Simulation summary

* monoclinic HfSSe (space group P2/m), -0.5% uniaxial strain along [001]: HSE06@PBE calculated band gap 1.15 eV
* rhombohedral PbSn (space group R-3m), started as R3m: r2SCAN meta-GGA (remark: doubtful) density of states within about 0.2 eV of the Fermi level 0.502 states/eV per atom, mean Fermi velocity 15.53 10⁵ m/s
* CuCdZnO3 (space group P3m1): SevenNet-l3i5 (machine-learned potential) shear modulus (Hill average) 17.62 GPa, Young's modulus (Hill average) 50.24 GPa, elastic constant C11 140.7 GPa, elastic constant C12 102.1 GPa, elastic constant C13 94.22 GPa, elastic constant C33 157.5 GPa
* orthorhombic MgO5Sn2 (space group Cmcm), +2% uniaxial strain along [010]: DFT (PBEsol) longest distance from O to its first shell of neighbours 2.246 Å, mean transverse strain -0.565 %
* trigonal Ge2Sc2Te5 (space group P-3m1): rev-vdW-DF2 volume 28.5 Å³/atom
* trigonal MgO3Zn2 (space group P3m1): DFT (PBEsol) (remark: doubtful) mean electronic relative permittivity 4.292, long-wavelength refractive index (mean over directions) 2.072
* tetragonal PdTi2Zn (space group P4/mmm), +2% biaxial strain in the (001) plane: MACE-MPA-0 (machine-learned potential) energy relative to the unstrained cell 4.171 meV/atom, mean in-plane stress, positive in tension 2.109 GPa
* tetragonal IrRh2Sn (space group I4/mmm), +3.6% uniaxial strain along [001], other dimensions held: MS2 density of states within about 0.2 eV of the Fermi level 1.140 states/eV per atom, mean Fermi velocity 2.325 10⁵ m/s
* orthorhombic N2VW (space group Pmm2), at 10 GPa: PET-MAD-S 1.6 (machine-learned potential) volume 9.1 Å³/atom
* monoclinic C7Ta4Ti3 (space group Cm), -3% biaxial strain in the (001) plane: DFT (PBEsol) longest distance from C to its first shell of neighbours 2.219 Å, strain normal to the (001) plane 1.878 %
* trigonal Hf4S7Se (space group P3m1), -0.75% biaxial strain in the (0001) plane: r²SCAN+rVV10 mean electron mass 0.54 m_e
* Mo3WS8, sheet: DFT (PBE) lattice constant a 6.370 Å, mean distance to the nearest neighbour 2.412 Å, height between the outermost atoms 3.129 Å, shortest distance from Mo to its first shell of neighbours 2.410 Å, longest distance from Mo to its first shell of neighbours 2.417 Å
* tetragonal As2CaCoNi (space group I-4m2): DFT (PBE) net moment 0.20 μB/atom
* LuTaO4 (space group P-4m2): SevenNet-l3i5 (machine-learned potential) volume 11.2 Å³/atom; vs measured: LuTaO4 (P2/c): volume = 11.92 Å³/atom (diffraction)
* CoNi2Si6 (space group Immm): DFT-LDA density of states within about 0.2 eV of the Fermi level 0.168 states/eV per atom
* L12-ordered Fe3Pt: TPSS net moment 2.08 μB/atom; vs measured: Fe0.75Pt0.25 (alloy, Fm-3m): saturation moment per atom = 2.02 μB (experiment)